Simulation summary

| Compound | Space group | Case | Theory | Remark | E_form [eV/atom] | measured |
|---|---|---|---|---|---|---|
| Rb2Pb2H5Br | P4/mmm | - | PBE+D3 | - | -0.19 | - |
| orthorhombic Sr2RhO2S2 | Imm2 | - | GGA-PBE | - | -1.47 | - |
| orthorhombic CsCrGeO4 | Pna21 | - | PBE+U | - | -2.07 | - |
| CoPt | Pm-3m | - | GGA-PBE | - | 0.09 | CoPt (P4/mmm): formation enthalpy -26.8 kJ/mol (ordered) |
| RhPtCu6 | P-6m2 | - | GGA-PBEsol | - | -0.02 | - |
| monoclinic Ni2InSb | P21 | - | MACE-MPA-0 (machine-learned potential) | doubtful: it relaxed to a cell whose proportions differ from the given one's by over 8% | -0.04 | - |
| monoclinic Hf2Ti3VN6 | Cm | - | r²SCAN | - | -1.79 | - |
| rhombohedral InGa6Sb7 | R3m | - | PET-OMat-S (machine-learned potential) | - | -0.13 | - |
| beta-Si3N4 | - | P63/m before relaxation | DFT-LDA | doubtful: it includes the strain energy of another functional's geometry | -1.48 | formation enthalpy -828 kJ/mol (powder, 298.15 K, fluorine combustion calorimetry) |
| trigonal TaWS2Se2 | P3m1 | - | r²SCAN+D3(BJ) | - | -0.91 | - |
| trigonal Nb2TiC3 | P-3m1 | - | revPBE | doubtful: it includes the strain energy of another functional's geometry | -0.72 | - |
| rock-salt ZnO | - | - | DFT-LDA | - | -1.59 | ZnO (hexagonal, P63mc): formation enthalpy -1.82 eV/atom (298 K) |